Calculated properties

Experimentally, WN (P-6m2) has a volume of 10.23 Å³/atom (diffraction). According to GGA-PBEsol, WN [F-43m] has an average volume per atom of 12.4 Å3/atom.
Measurements on Ca2SiO4 (phase not stated) find a formation enthalpy of -3.4475 eV/atom (298 K). At the MACE-MPA-0+D3(BJ) (machine-learned potential) level, Ca2SiO4 [P21/m] shows a ΔE_f of -3.24 eV/atom.
At the GGA-PBEsol level, PtCu [Pm-3m] (remark: doubtful: the cell is unstable against strain in DFT) shows a second-order elastic constant C11 of 216.9 GPa, a second-order elastic constant C12 of 230.4 GPa and a second-order elastic constant C44 of 114.0 GPa.
At the PET-OMat-S (machine-learned potential) level, BaMg2Au3 [P4/mmm] shows a Voigt–Reuss–Hill shear modulus of 20.15 GPa, an E_VRH of 53.68 GPa, a second-order elastic constant C11 of 63.07 GPa, a second-order elastic constant C12 of 39.42 GPa, a second-order elastic constant C13 of 46.33 GPa and a second-order elastic constant C33 of 108.9 GPa.
At the GGA-PBEsol level, MnTiVSe4 [Cm] (spins parallel) shows an a of 13.14 Å, a lattice parameter b of 3.427 Å, a unit cell dimension c of 6.259 Å, a D_calc of 6.227 g cm⁻³ and a mean NN distance of 2.492 Å.
At the HSE level, Ti2Rh [I4/mmm] (-1.5% uniaxial strain along [001]) shows an average volume per atom of 14.9 Å3/atom.
At the GGA-PBEsol level, SmScSi [I4/mmm] (+1.2% biaxial strain in the (100) plane) shows a mean density of states in a window of roughly ±0.2 eV centred on E_F of 3.886 states/eV per atom, a degree of spin polarisation around E_F of 90.62 %, a largest atomic spin magnetic moment of 5.474 Bohr magnetons, a total energy per atom referenced to zero strain of 1.275 meV per atom and a mean biaxial stress (tension positive) of 1.247 GPa.
At the MACE-MPA-0 (machine-learned potential) level, Ti2Co3Al [Cmmm] shows an average volume per atom of 12.7 Å3/atom.
At the optPBE-vdW level, indium(II) selenide (InSe) [C2/m] (-0.5% biaxial strain in the (100) plane) shows an average volume per atom of 28.7 Å3/atom.
At the LDA level, Co2PtPd [P4/mmm] (spins ferromagnetic) shows a net spin moment of 1.08 μB per atom.
At the GGA-PBEsol level, B2 iron monosilicide (-1.5% uniaxial strain along [001], other dimensions held) (remark: doubtful) shows an average Fermi velocity of 1.698 10⁵ m/s.
According to HSEsol, Cd2PbSe2Te [P3m1] (on the lattice of Cd2HgSe2Te) has a computed direct gap E_g,dir of 1.539 eV and an optical transition energy (median) of 4.532 eV.
At the GGA-PBEsol level, RbLiTeBr4Cl2 [C2] shows a ΔE_f of -1.17 eV/atom.
At the QSGW level, TlNbF8 [Amm2] shows a computed E_g of 5.84 eV.
According to HSE, MgLaYO4 [Aem2] (on the lattice of MgLaScO4) has a computed direct gap E_g,dir of 5.564 eV.
At the rVV10 level, C6H6N2O2Te [P-1] shows a ΔE_f of -0.15 eV/atom.